First-principles data

We ran hybrid DFT (HSE06) on tetragonal calcium nitride fluoride (space group I41/amd) and found that its calculated band gap E_g is 2.85 eV.

We ran hybrid DFT (HSE06) on triclinic Zn2GaSe3Br (space group P1) and found that its calculated band gap E_g is 2.75 eV.

When tetragonal Tb2Pd2Pb (space group P4/mbm) is calculated with DFT (r2SCAN) (remark: 4f levels left out), the calculated band gap E_g is 0.00 eV.

When c-boron phosphide is calculated with DFT (r2SCAN), the calculated band gap E_g is 1.41 eV. As measured, BP (F-43m) has a band gap of 2.0 eV (300 K).

When orthorhombic ThTeF2 (space group Pmmn) is calculated with hybrid DFT (HSE06), the calculated band gap E_g is 2.11 eV.

When hexagonal Ba2Rh9B6 (space group P6/mmm) is calculated with DFT (r2SCAN), the calculated band gap E_g is 0.00 eV.

We ran DFT (r2SCAN) on rhombohedral Ti2W4Al2C5 (space group R3m) and found that its calculated band gap E_g is 0.00 eV.

When Sm6Cu16Al7 (space group Fm-3m) is calculated with DFT (r2SCAN) (remark: 4f levels left out), the calculated band gap E_g is 0.00 eV.

We ran DFT (PBE) on tetragonal TiMo2 (space group I4/mmm) and found that its calculated band gap E_g is 0.00 eV.

We ran DFT (r2SCAN) on hexagonal Ti3OsGa5 (space group P-62m) and found that its calculated band gap E_g is 0.00 eV.

When tetragonal KBa2NbO5 (space group I4/mcm) is calculated with hybrid DFT (HSE06), the calculated band gap E_g is 3.39 eV.

We ran DD-r2SCANH with spin-orbit coupling on monoclinic Hg2Mo2O7 (space group P2/c) and found that its calculated band gap E_g is 3.67 eV.

When FeIBr (space group P2221) is calculated with r2SCAN+rVV10, the calculated band gap E_g is 0.64 eV.

When tetragonal CsPb2Br5 is calculated with hybrid DFT (HSE06), the calculated band gap E_g is 3.87 eV. In experiments on it, the optical gap is 3.26 eV (tetragonal, powder, UV-visible absorption spectroscopy).

We ran hybrid DFT (HSE06) on chalcopyrite zinc silicon arsenide and found that its calculated band gap E_g is 1.78 eV. In the lab, it shows a band gap of 1.7 eV (chalcopyrite, 298 K).

When ZrAu3 (space group Pmmn) is calculated with DFT (r2SCAN), the calculated band gap E_g is 0.00 eV.

We ran DFT (r2SCAN) on tetragonal DyCu2Si2 (space group I4/mmm) (remark: 4f levels left out) and found that its calculated band gap E_g is 0.00 eV.

When CsCeO2F (space group P4/mmm) is calculated with hybrid DFT (HSE06), the calculated band gap E_g is 3.59 eV.

We ran DFT (r2SCAN) on rhombohedral Ac3Pd2As2 (space group R-3m) and found that its calculated band gap E_g is 0.00 eV.

We ran hybrid DFT (HSE06) on monoclinic PbSnI4 (space group C2/m) and found that its calculated band gap E_g is 2.59 eV.

We ran DFT (r2SCAN) on monoclinic LiPa9 (space group C2/m) and found that its calculated band gap E_g is 0.00 eV.

We ran DFT (r2SCAN) on LiErO2 (space group I41/amd) (remark: 4f levels left out) and found that its calculated band gap E_g is 5.07 eV.

When tetragonal Ca4Bi2Se (space group I-42d) is calculated with hybrid DFT (HSE06), the calculated band gap E_g is 1.39 eV.

We ran DFT (PBE) on trigonal ScZr2Te6 (space group P-31m) and found that its calculated band gap E_g is 0.00 eV.